TiP-type ZrAs (space group P63/mmc) was studied in r2SCAN+rVV10, where its calculated bandgap energy equals 0.00 eV. In the lab, it shows a band gap of 0 eV (metallic, no gap).